Calculated properties

Formula & Space group & expt. & Theory & Volume [Å³/atom] \\
\hline
HfZrAsBr2 & P3m1 & - & r2SCAN+rVV10 & 24 \\
K2LaNb5O15 & P4/mbm & - & r2SCAN meta-GGA & 14 \\
CsAgTe & Pnma & - & HSE06+D3 & 30 \\
B2 SmZn & - & volume 23.76 Å³/atom (diffraction) & r2SCAN meta-GGA & 24 \\
Mg3Pd3SnSb2 & I-4m2 & - & r2SCAN meta-GGA & 21 \\
LiGe2As3 & Cmc21 & - & r2SCAN meta-GGA & 23 \\
BaSnI4 & P2/c & - & r2SCAN+rVV10 & 44 \\
LuIrC & P4/mmm & - & r2SCAN+rVV10 & 15 \\